## monoclinic Cd$_2$Rb$_2$SSe$_2$ in C2/m, (110) face, 4.1 Å film
HSE06 hybrid DFT results
calculated smallest direct gap: 2.960 eV

## Ga2SSe2 in Cm
HSE12s results
calculated smallest direct gap: 1.813 eV

## rhombohedral Pb$_3$Mg$_2$S$_3$Se$_2$ in R3m, (11-20) face, 8.1 Å film
HSE06 hybrid DFT results
remark: doubtful: the cells may differ in a second way, such as a distortion that only some of them made, so their differences needn't come from the stated change
calculated smallest direct gap: 2.553 eV

## trigonal Bi$_2$Sr$_3$ in P-3m1
HSEsol results
calculated smallest direct gap: 0.584 eV

## K2Ag2GeS4 in Fddd, (001) surface, 10.4 Å film
DFT (PBEsol) results
calculated smallest direct gap: 2.088 eV

## trigonal IrLiRb$_2$H$_6$ in P-3m1, (11-20) face, 8.9 Å film
HSEsol+SOC results
calculated smallest direct gap: 2.897 eV

## trigonal Mg$_2$CaAsSb in P3m1
MS-PBEl results
calculated smallest direct gap: 1.468 eV

## RbSbO2 in C2/c
HSE06 hybrid DFT results
calculated smallest direct gap: 3.322 eV

## orthorhombic ZnCd$_4$Se$_2$Te$_3$ in Imm2
optB88-vdW results
calculated smallest direct gap: 0.519 eV

## monoclinic LaTeO$_4$F in C2/m
SG4 results
calculated smallest direct gap: 3.225 eV

## Ra$_2$TeH$_2$, thin film exposing the (101) face, about 8 Å thick (on the ordered crystal's own axes), with I for the outermost H
HSE12s results
calculated smallest direct gap: 2.830 eV

## rhombohedral Hg$_2$Cd$_2$STe$_3$ in R3m, (11-20) face, 6.7 Å film
HSE06 hybrid DFT results
calculated smallest direct gap: 1.704 eV

## ZnV2O6 in Amm2
HISS results
calculated smallest direct gap: 4.117 eV
experiment: ZnV2O6 (C2/m): smallest direct gap 2.6 eV (powder, diffuse reflectance)

## Pb4CdS5 in Immm, (100) surface, 4.1 Å film
HISS results
remark: doubtful: the cells may differ in a second way, such as a distortion that only some of them made, so their differences needn't come from the stated change
calculated smallest direct gap: 2.713 eV

## rhombohedral AuBa$_2$N in R3m, (11-20) face, 7.9 Å film
PBEsol+D3(BJ) results
calculated smallest direct gap: 0.820 eV

## tetragonal Cs$_2$SbOF$_5$ in I4mm, (100) face, 12.6 Å film
r2SCAN meta-GGA results
calculated smallest direct gap: 3.846 eV

## orthorhombic BiCuSF$_2$ in Cmcm, (110) face, 14.7 Å film
HISS+SOC results
calculated smallest direct gap: 3.578 eV

## orthorhombic Pb$_5$Se$_4$Te in Immm
HSE06 hybrid DFT results
calculated smallest direct gap: 0.777 eV

## monoclinic HfSSe in Cm
HISS+SOC results
calculated smallest direct gap: 1.736 eV

## ZrHgS2 in R-3m, (11-20) surface, 3.6 Å film
SG4 results
calculated smallest direct gap: 1.161 eV

## orthorhombic Cu$_2$SiSSe$_2$ in Cmc2$_1$
HSE06 hybrid DFT results
calculated smallest direct gap: 2.248 eV

## trigonal CdPb$_2$SeTe$_2$ in P3m1, (11-20) face, 10.9 Å film
WC results
calculated smallest direct gap: 1.040 eV

## rhombohedral HfZnN$_2$ in R-3m
r2SCAN meta-GGA results
calculated smallest direct gap: 2.482 eV

## monoclinic Sn$_2$Mg$_2$GeO$_8$ in C2/m, (100) face, 10.0 Å film
DFT (PBEsol) results
calculated smallest direct gap: 2.721 eV

## YbAl2Si2 in P-3m1, (11-20) surface, 4.1 Å film
HISS+SOC results
calculated smallest direct gap: 1.182 eV

## monoclinic MgBa$_2$O$_3$ in C2/c
HISS results
calculated smallest direct gap: 5.784 eV

## monoclinic Mo$_3$S$_3$SeTe$_2$ in Cm, 2D form, 1 layer
HSE06+D3 results
calculated smallest direct gap: 2.001 eV
hole mass (harmonic mean over directions): 0.740 m_e

## monoclinic In$_2$SrI$_4$ in C2/m, (100) face, 6.1 Å film
mBEEF results
calculated smallest direct gap: 2.976 eV

## orthorhombic HBiSe$_2$O$_6$ in Cmc2$_1$
HSE06+D3(BJ) results
calculated smallest direct gap: 5.015 eV

## trigonal Al$_3$GaAs$_3$Sb in P3m1, (11-20) face, 8.2 Å film
HISS results
calculated smallest direct gap: 2.270 eV

## Sr2ScO3F in P4/nmm, (100) surface, 6.0 Å film
HSE06 hybrid DFT results
calculated smallest direct gap: 3.976 eV

## monoclinic InSbS$_2$Se in P2$_1$/m, 2D form, 1 layer
HSE06+D3 results
calculated smallest direct gap: 2.295 eV